Calculated properties

Calculations on PdNa4GeO6 (space group No. 5) with HSE06 yield a calculated Eg (direct) of 3.38 eV and a calculated band gap in the presence of spin-orbit coupling of 3.28 eV. Calculations on In2MnTeO8 (space group No. 65) with HSE06 yield a calculated Eg (direct) of 2.62 eV and a calculated band gap in the presence of spin-orbit coupling of 2.55 eV. With HSE06, we obtain for CsAcSe2O8 (space group No. 147) a calculated Eg (direct) of 5.99 eV, a calculated band gap in the presence of spin-orbit coupling of 5.93 eV and a calculated minimum direct band gap with spin-orbit coupling of 5.93 eV. With HSE06, we obtain for zinc tantalum nitride (Zn2TaN3) (space group No. 36) a calculated Eg (direct) of 3.57 eV, a calculated band gap in the presence of spin-orbit coupling of 3.48 eV and a calculated minimum direct band gap with spin-orbit coupling of 3.55 eV. In experiments on Zn2TaN3 (alloy, P63mc), the band gap is 2.4 eV (film, UV-Vis absorption). Calculations on francium lithium fluoride (Fr2LiF3) (space group No. 12) with HSE06 yield a calculated Eg (direct) of 7.13 eV, a calculated band gap in the presence of spin-orbit coupling of 6.80 eV and a calculated minimum direct band gap with spin-orbit coupling of 6.84 eV. Calculations on dysprosium indium sulfide (Dy3InS6) (space group No. 58) with HSE06 (remark: 4f levels left out) yield a calculated Eg (direct) of 1.79 eV. With HSE06, we obtain for C21H16ClNO (space group P-1) a calculated Eg (direct) of 3.27 eV and a calculated band gap in the presence of spin-orbit coupling of 3.22 eV. Calculations on GaPO2S2 (space group P1) with HSE06 yield a calculated Eg (direct) of 4.74 eV and a calculated band gap in the presence of spin-orbit coupling of 4.31 eV. Calculations on PbGe4O9 (space group No. 150) with HSE06 yield a calculated Eg (direct) of 5.14 eV, a calculated band gap in the presence of spin-orbit coupling of 4.72 eV and a calculated minimum direct band gap with spin-orbit coupling of 4.75 eV. With HSE06, we obtain for sodium lithium copper fluoride (NaLi2CuF6) (space group No. 146) a calculated Eg (direct) of 4.44 eV. With HSE06, we obtain for barium zinc nickel fluoride (BaZnNiF7) (space group No. 14) a calculated Eg (direct) of 2.94 eV. With HSE06, we obtain for strontium iron chromium oxide (Sr2FeCrO6) (space group No. 1) a calculated Eg (direct) of 1.65 eV. Calculations on magnesium titanium oxide (MgTi3O6) (space group No. 148) with HSE06 yield a calculated Eg (direct) of 1.72 eV. With HSE06, we obtain for C12H13B2N (space group No. 2) a calculated Eg (direct) of 3.42 eV and a calculated band gap in the presence of spin-orbit coupling of 3.36 eV. With HSE06, we obtain for Ca2Mo3O8 (space group P63mc) a calculated Eg (direct) of 1.83 eV. With r²SCAN+rVV10, we obtain for GdBrF2 (space group No. 166) a calculated Eg (direct) of 3.71 eV.